DFT results

DFT (r2SCAN) predicts that B3NP2 [Imm2] has a frequency of the lowest Γ-point optical mode (negative values denote imaginary frequencies) of 309.7 cm^-1, an orientation-averaged phonon thermal conductivity at 300 K of 94.76 W/m·K and a Tr(κL)/3 at 300 K with zero isotopic mass variance of 99.78 W/m·K.
hybrid DFT (HSE06) gives Fe₂MnNi₃ [P4/mmm] a DOS near EF (about ±0.2 eV) of 0.204 states/eV per atom, a spin polarisation of the electronic states near the Fermi level of 18.62 % and a largest atomic spin magnetic moment of 4.158 μ_B.
DFT (PBEsol) predicts that Al₂PtRu₂Ti [Cmmm] (remark: without LO-TO splitting) has a maximum zone-center phonon frequency (no LO-TO splitting) of 352 cm^-1.
DD-r2SCANH predicts that HfLaNaO₆Sn [R3] has a calculated energy gap of 7.2 eV.
HISS predicts that L12 NbRh₃ (-2% equibiaxial strain in (111)) (remark: without LO-TO splitting) has a maximum zone-center phonon frequency (no LO-TO splitting) of 282 cm^-1.
DFT (PBEsol) predicts that Al₄As₃GaN₂ [R3m] has an E_f of -0.4 eV atom⁻¹.
DFT (r2SCAN) gives Ag₅Ti [P6̄2m] a calculated energy gap of 0.0 eV.
DFT (r2SCAN) gives Hf₂SSb [R3m] (remark: doubtful) an e-ph resistivity at 300 K (I ∥ ab) of 62.36 μΩ·cm, a c-axis electron-phonon resistivity at 300 K of 56.87 μΩ·cm, a dimensionless electron–phonon coupling λel-ph of 1.159 and an average distance an electron travels between collisions at 300 K of 2.218 nm.
HSEsol predicts that La₆MoO₁₂ [R3̄] (8 GPa) has a calculated energy gap of 3.6 eV.
HISS+SOC gives TiRu2 [Fd-3m] a polycrystalline Poisson's ratio ν (Hill average) of 0.436, a polycrystalline P-wave velocity of 5.741 km s⁻¹, a transverse elastic wave velocity in the polycrystal of 1.927 km s⁻¹ and a Debye temperature from elastic constants of 266.3 K.
DFT (PBEsol) gives Sr2PdAl [R3m] a resistivity ρ at 300 K of 28 μΩ·cm.
DFT (PBEsol) gives Ba₂FO₃Sc [P4/nmm] an elastic stiffness coefficient c13 of 61.28 GPa, an elastic stiffness coefficient c33 of 135.9 GPa, an elastic stiffness coefficient c44 of 33.37 GPa, a polycrystalline Poisson's ratio ν (Hill average) of 0.299, a polycrystalline P-wave velocity of 5.173 km s⁻¹ and a transverse elastic wave velocity in the polycrystal of 2.770 km s⁻¹.
r2SCAN+D3(BJ) predicts that NbSe₂Te₂Zr [P2/m] has a calculated energy gap of 0.0 eV.
rSCAN gives RbCu3TeSe [P3m1] a calculated energy gap of 1.3 eV.
optB88-vdW predicts that low quartz (silicon(IV) oxide) (+2% equibiaxial strain in (0001)) has a calculated energy gap of 5.7 eV. Experiment gives unstrained SiO2 (quartz, P3121) a band gap of 9.0 eV (approximate).
EAM (force field) gives Mo₇W [I4/mmm] a bulk elastic modulus of 280 GPa.
r2SCAN+rVV10 gives Br₂Cl₂In₂Pb [C2/m] a direction-averaged hole mass mh (harmonic mean) of 0.688 m_0, a modulus of rigidity (Hill average) of 4.60 GPa, a VRH Young's modulus of 12.72 GPa, a polycrystalline Poisson's ratio ν (Hill average) of 0.382 and a polycrystalline P-wave velocity of 2.237 km s⁻¹.
PBE0-1/3 gives LiLuSTe [R3̄m] a calculated Eg (direct) of 4.708 eV.
DFT (PBEsol) gives dicobalt nitride (Co₂N) [Pnnm] (+0.8% equibiaxial strain in (001)) an atomic volume of 9 Å³ per atom. As measured, unstrained Co2N (Pnnm) has a volume of 9.52 Å³/atom (diffraction).
PBEsol+SOC gives Ca₂MnO₃ [P3̄m1] a calculated energy gap of 0.8 eV.
MS1 gives Ge₃N₄O₂Si [P1] an E_f of -0.9 eV atom⁻¹.
SevenNet-0 (machine-learned potential) predicts that B₃CMo₆ [Amm2] (-1.5% equibiaxial strain in (001)) (remark: without LO-TO splitting) has a maximum zone-center phonon frequency (no LO-TO splitting) of 685 cm^-1.
DFT (PBEsol) predicts that AlMoRh₂ [P4/mmm] (remark: without LO-TO splitting) has a maximum zone-center phonon frequency (no LO-TO splitting) of 347 cm^-1.
B1WC predicts that MgPb₄S₅ [R3m] has a calculated energy gap of 1.5 eV.
DFT (PBEsol) predicts that Pb7Sn3 [C2/m] (+2% biaxial strain in the (001) plane) has a longest Pb–neighbour distance in the first coordination sphere of 3.556 Å and a strain perpendicular to the (001) plane of -1.944 %.
hybrid DFT (HSE06) gives FeNi₅ [P6̄m2] an atomic volume of 11 Å³ per atom.
DFT-LDA gives CrNi5 [Cmmm] a DOS near EF (about ±0.4 eV) of 1.570 states/eV per atom and a largest atomic spin magnetic moment of 0.000 μ_B.
DFT-LDA predicts that As₅B₄In [Imm2] has a DOS near EF (about ±0.4 eV) of 0.054 states/eV per atom.
DFT-LDA predicts that AgBeO₄V [I4̄] has a frequency of the lowest Γ-point optical mode (negative values denote imaginary frequencies) of 77.24 cm^-1, a mean high-frequency relative permittivity of 4.839, a n∞ (orientational average) of 2.200 and a birefringence (ne − no) of -0.318.
DFT (r2SCAN) gives alpha-dimagnesium tricarbide (-3.6% (001) biaxial strain, out-of-plane dimension fixed) a static dielectric constant κ of 9.
DFT (r2SCAN) predicts that SrVO2 [R-3m] (remark: not the ground state) has an atomic volume of 13 Å³ per atom.
BEEF-vdW gives Hf₄SSe₇ [P3m1] an atomic volume of 27 Å³ per atom.